DFT results

crystal  symmetry  system  experiment  theory  result
Hf1 Mo2 Pt2 Ti3  I4mm, no. 107  +1.2% biaxial strain in the (110) plane  -  PET-OMat-S (machine-learned potential)  energy relative to the unstrained structure 2.964 meV per atom; average in-plane stress (tensile positive) 2.476 GPa
Ga1 La1 Pd2  R-3m, no. 166  -  -  HSE06 hybrid DFT  E_form -1.00 eV per atom
Ti1 W3  P4/nmm, no. 129  -  -  HSE06 hybrid DFT  mean atomic volume 16.0 Å³/atom
Pt3 Rb2 Se4  Fmmm, no. 69  -  -  HSE06 hybrid DFT  calculated VBM–CBM gap 2.02 eV
Ag1 Ba1 Ge2 Mg1  I-4m2, no. 119  -  -  DFT (PBEsol)  C33 93.67 GPa; C44 50.04 GPa; isotropically averaged Drude plasma energy 4.059 eV; ω_p (basal plane) 4.185 eV; intraband plasma frequency ω_p (E ∥ c) 3.795 eV; direction-averaged resistivity scaling figure of merit (ρ_0λ) 22.01 10⁻¹⁶ Ω m²
Al3 La2 Si1  Pmm2, no. 25  -  -  SevenNet-0 (machine-learned potential)  shear modulus (VRH average) 24.03 GPa; Young's modulus E in the Hill approximation 64.07 GPa; VRH Poisson's ratio 0.333; polycrystalline longitudinal sound velocity 4.643 km/s; polycrystalline transverse sound velocity 2.323 km/s; θ_D from the mean sound velocity 268.8 K
Co1 Mg1  P4/mmm, no. 123  -  Co1 Mg1 (Fd-3m): volume 15.57 Å³/atom (diffraction)  HSE06 hybrid DFT  mean atomic volume 16.1 Å³/atom
Ag2 Be1 Ge1 S4  I-4, no. 82  +2.25% shear strain between [110] and [001]  -  r²SCAN+D3(BJ)-ATM  mean high-frequency relative permittivity 6.456; static refractive index n(0) averaged over directions 2.541
CsAgAsCl6  C2  -  -  SCAN+rVV10  calculated VBM–CBM gap 0.00 eV
TiNbSi3C5  P3m1  -  -  SevenNet-0 (machine-learned potential)  E_form -0.19 eV per atom
Ag1 Pd1 Ti4 Zr6  I4/mmm, no. 139  -  -  PET-MAD-S 1.6 (machine-learned potential)  mean atomic volume 20.1 Å³/atom
Al1 Cu2 Ta1  P4mm, no. 99  -  -  LDA (VWN)  electronic density of states near the Fermi level (within about 0.2 eV) 0.389 states/eV per atom; mean carrier speed at the Fermi energy 5.656 10⁵ m/s